First-principles data

K2CaBr4 (Pbam), (111) face; r2SCAN; valence band maximum below the vacuum level: 6.4 eV
NbNiB2 (Pnma); r2SCAN; heat of formation: -0.7 eV/atom
Ag2SiS3 (P2_1/c); r2SCAN; ΔE_rxn for S(s) loss: 0.53 eV per S atom; mass fraction released as S in the first step: 9.4 %
TlBiP2S6 (P2_1); r²SCAN+rVV10; modulus of rigidity (G): 13 GPa; Young's modulus: 34 GPa
MgScAlO4 (P2/m); a learned potential, quasi-harmonic to first order, on a structure that the potential relaxed and DFT didn't; average linear thermal expansion coefficient at room temperature (machine-learning potential): 6.3 10⁻⁶/K; average coefficient of linear thermal expansion between 300 and 1000 K from a machine-learned interatomic potential: 8.1 10⁻⁶/K; average Grüneisen parameter at room temperature from a machine-learning potential: 1.23; thermal pressure coefficient at room temperature from a machine-learning potential: 3.32 MPa/K; vs observed: MgScAlO4 (R-3m): linear thermal expansion coefficient = 5.837 10⁻⁶/K (in the basal plane, 273 K, high-resolution XRD)
SrZnSn2 (Cmcm), (110) face; r2SCAN; E_vac − E_F: 3.2 eV
Ca4O(PO4)2 (P21); diffusion Monte Carlo on cohesion (with LDA's fixed nodes, against r²SCAN); diffusion Monte Carlo correction to the cohesive energy: -0.13 eV/atom
L10 TiGa (P4/mmm), (100) surface; r2SCAN; E_vac − E_F: 4.5 eV
Y3GaO (Cmcm); r2SCAN; bulk modulus B_0: 85 GPa
Ba2O(SO4) (I4/mcm); HSE06; calculated min. direct gap: 3.61 eV
Mg4Rh3Au (I4/mmm); r2SCAN; ρ_calc: 8.22 g/cm3; formation energy with respect to competing phases: 1 meV per atom; cohesive energy of the solid: 3.87 eV/atom; DOS at E_F: 0.33 per eV per atom
Zr2Ni3 (Fdd2); r2SCAN; modulus of rigidity (G): 38 GPa; Young's modulus: 107 GPa
Cu2Au5 (I4/mmm); r2SCAN; modulus of rigidity (G): 24 GPa; Young's modulus: 67 GPa
Zr2Fe3Ga (P63/mmc); PBEsol+DMFT at 600 K with a fixed double counting, paramagnetic; DMFT-calculated electronic gap of the paramagnet: 0.0 eV; DFT+DMFT mass enhancement factor: 2.77; electronic specific heat coefficient γ per formula unit from dynamical mean-field theory: 118.4 mJ/(mol K²); maximum root-mean-square z component of the instantaneous local moment in DMFT: 2.09 μ_B; maximum persistent local magnetic moment along one axis in the paramagnetic state (DMFT): 1.14 μ_B
Bi2S6O21 (P-1); r2SCAN; modulus of rigidity (G): 18 GPa; Young's modulus: 45 GPa
rutile tantalum(IV) oxide; r2SCAN; modulus of rigidity (G): 114 GPa; Young's modulus: 301 GPa
CdZn2O3 (Cc); r²SCANh; cell volume per atom: 13 Å3/atom
MnFeB3 (Cmcm); r2SCAN; heat of formation: -0.3 eV/atom
Sr2BN2F (Pnma); HSE06; calculated min. direct gap: 3.78 eV
Y5Ru2O12 (C2/m); r2SCAN; max. atomic moment: 1.34 μ_B; magnetization: 0.00 T; energetic preference for ferromagnetism over the lowest-lying alternative ordering: -12 meV per magnetic atom
Ti10Si3As3 (P-62m), (10-10) surface; r2SCAN; surface energy γ: 1.9 J m-2
YCuTe2 (P3m1); HSE06; calculated min. direct gap: 2.13 eV
Mg2Ge2As3P (C2); r2SCAN; modulus of rigidity (G): 31 GPa; Young's modulus: 79 GPa
chalcopyrite magnesium silicon arsenide (I-42d); r²SCAN0; calculated min. direct gap: 2.62 eV; ρ_calc: 3.64 g/cm3; formation energy with respect to competing phases: -27 meV per atom; vs observed: optical gap = 1.83 eV (at an unstated temperature)
InSb3Se6 (P2_1/m); r²SCAN+rVV10; calculated VBM–CBM gap: 0.4 eV
B8 baria; r2SCAN; heat of formation: -2.7 eV/atom; vs observed: BaO (Fm-3m): formation enthalpy = -553.5 kJ/mol
BCl3 (P63/m); HSE06; calculated VBM–CBM gap: 5.9 eV
Dy3GaS6 (Cmc21); HSE06 (remark: 4f levels left out); calculated min. direct gap: 3.02 eV; vs observed: band gap = 2.8 eV (powder, optical absorption edge)
Li6FeH8 (Fm-3m); r2SCAN; bulk modulus B_0: 42 GPa
Ge3Te4 (R-3m); HSE06; calculated VBM–CBM gap: 0.0 eV
TiV3O9 (Cc); a test of r²SCAN+U's magnetic order (no splitting calculated) (remark: not an altermagnet); HSE06-calculated average altermagnetic (AM) splitting of opposite-spin bands: 0.000 eV
CdMnS2 (P3m1); r2SCAN; modulus of rigidity (G): 17 GPa; Young's modulus: 47 GPa